Computed values

r2SCAN meta-GGA run on rhombohedral Li4H (space group R-3m) finished: mean atomic volume = 15.2 A^3/atom
r2SCAN meta-GGA run on orthorhombic CsLuCdSe3 (space group Cmcm) finished: ρ = 5.82 g/cm^3, E_compound − E_competing phases = 8 meV atom⁻¹, cohesive energy per atom = 3.83 eV atom⁻¹
r2SCAN+rVV10 run on tetragonal RbBr3 (space group P4/mmm) finished: heat of formation = -0.99 eV atom⁻¹ [experiment: RbBr3 (Pnma): formation enthalpy = -100 kcal/mol (298 K)]
HSE06 hybrid DFT run on TlI3 (space group C2/m) finished: theoretical min. direct gap = 1.61 eV
r2SCAN meta-GGA run on rhombohedral CsPbH (space group R-3m) finished: heat of formation = -0.19 eV atom⁻¹
r2SCAN meta-GGA run on orthorhombic Ca5Sb2O2 (space group Pbam) finished: larger of the average electron and hole effective masses = 0.38 m_e
HSE06 hybrid DFT run on rhombohedral BaPbZr2O6 (space group R3) finished: net magnetization = 0.00 μ_B/atom
r2SCAN+D4 run on tetragonal BiPtBr (space group P4/nmm) finished: ρ = 10.53 g/cm^3, E_compound − E_competing phases = 82 meV atom⁻¹, DOS(E_F) = 0.33 per eV per atom
r2SCAN+rVV10 run on tetragonal NbOBr3 (space group P-421m) (remark: without LO-TO splitting) finished: highest Γ-point phonon frequency = 619 cm-1
anisotropic Eliashberg theory in PBEsol run on orthorhombic AcTc4Ga2 (space group Cmmm) finished: critical temperature within the anisotropic Migdal–Eliashberg formalism = 5.4 K
r2SCAN meta-GGA run on hexagonal Ra2TiSnO6 (space group P63mc) finished: net magnetization = 0.00 μ_B/atom
r2SCAN+rVV10, from the optical spectrum run on orthorhombic Sr2PtAgP2 (space group Pmma) finished: plasma frequency of the Drude term = 3.51 eV
r2SCAN meta-GGA run on LiDyO2 (space group P21/c) finished: ρ = 6.47 g/cm^3, E_compound − E_competing phases = 13 meV atom⁻¹
r2SCAN meta-GGA run on tetragonal LiTl2 (space group I4/mmm) finished: heat of formation = -0.14 eV atom⁻¹
the Bethe-Salpeter equation (on r2SCAN's bands) run on zircon-type CaCrO4 finished: BSE binding energy of the lowest singlet exciton = 2.035 eV, energy of the first bright exciton relative to the lowest singlet exciton = 528 meV, first bright exciton's total oscillator strength = 0.27 per nm³, exciton singlet–triplet splitting = 432.2 meV
r2SCAN meta-GGA run on monoclinic Sc2GaO3(BO3) (space group C2/m), temperature: 300 finished: r2SCAN BTE 4ph share of heat-carrying phonon scattering at T = 300 K = 8 %, thermal-conductivity-weighted median phonon mean free path at 300 K from r2SCAN BTE calculations = 32.4 nm
the Bethe-Salpeter equation for an X-ray absorption spectrum (on r2SCAN's bands) run on colquiriite LiCaAlF6 finished: Bethe–Salpeter Li 1s photoabsorption cross section at the lowest-energy peak = 6.500 Mb
HSE06 with spin-orbit coupling run on tetragonal Li2HgGeTe4 (space group I-42m) finished: bandgap calculated using HSE06 with SOC = 0.11 eV, E_inv (HSE06, negative for inverted bands) = 0.17 eV, HSE06 topological band gap = 0.00 eV
r2SCAN meta-GGA run on trigonal SnSbTe (space group P-3m1) finished: plasmonic figure of merit −ε′/ε″ at 300 nm = 1.20, R(300 nm) = 67 %, visible light transmittance of a film 10 nm thick = 15 %, polarization contrast in reflectance at 300 nm = 5 points
r2SCAN meta-GGA run on LuPdAs (space group P-62m) finished: volume-normalized absorption cross-section of a small spherical particle in water, averaged over λ = 400–700 nm = 11.1 μm² per μm³
r2SCAN meta-GGA run on orthorhombic PtCuB (space group Fdd2) finished: heat of formation = -0.07 eV atom⁻¹
r2SCAN meta-GGA run on triclinic Sb3AsO2S4 (space group P1) finished: electronic contribution to the dielectric constant from r2SCAN = 8.98
r2SCAN+rVV10 run on orthorhombic Gd2SnS5 (space group Pbam) finished: mean atomic volume = 20.9 A^3/atom [experiment: volume = 20.85 Å³/atom (293 K, diffraction)]
r2SCAN meta-GGA run on tetragonal YRu2Ge2 (space group I4/mmm) finished: unscreened plasma frequency ω_p from the r²SCAN functional = 4.32 eV, r2SCAN square-wire resistivity ρ (w = 8 nm, T = 300 K) = 24.7 μΩ cm, phonon contribution to the resistivity at 77 K (Ziman formula, r2SCAN meta-GGA) = 3.42 μΩ cm, r2SCAN phonon-limited TCR at 300 K = 0.36 % per K, Drude mean free time of electrons at 300 K from the r2SCAN functional = 12.9 fs, resistivity anisotropy ρ_max/ρ_min = 1.94
r2SCAN+rVV10 run on cubic LaPt3 (space group Pm-3m) finished: ρ = 16.31 g/cm^3, E_compound − E_competing phases = 130 meV atom⁻¹, cohesive energy per atom = 6.52 eV atom⁻¹, DOS(E_F) = 0.58 per eV per atom
a fit to the RPA's screening (on r2SCAN's bands) run on cubic Li6GeBr8 (space group Fm-3m) finished: screening parameter = 1.19 Å⁻¹
vdW-DF-cx run on tetragonal MgSnTe2 (space group P4/mmm) finished: mean atomic volume = 29.1 A^3/atom
r2SCAN meta-GGA run on tetragonal CrFe2Pt (space group P4/mmm) finished: heat of formation = -0.22 eV atom⁻¹
r2SCAN meta-GGA run on ZrRh3Ga2 (space group P-3m1) finished: net magnetization = 0.00 μ_B/atom
HSE06+D3 run on orthorhombic GaTaTe4 (space group Cmc21) finished: ρ = 8.23 g/cm^3, E_compound − E_competing phases = 72 meV atom⁻¹
full matrix elements in PBEsol, on HSE06's bands run on NaNbSe2 (space group P63/mmc), carriers: electrons finished: μ_e from full e–ph matrix elements = 140 cm²/Vs
DFT (PBE) run on cubic CaY3Au4 (space group Im-3m) finished: theoretical E_g = 0.00 eV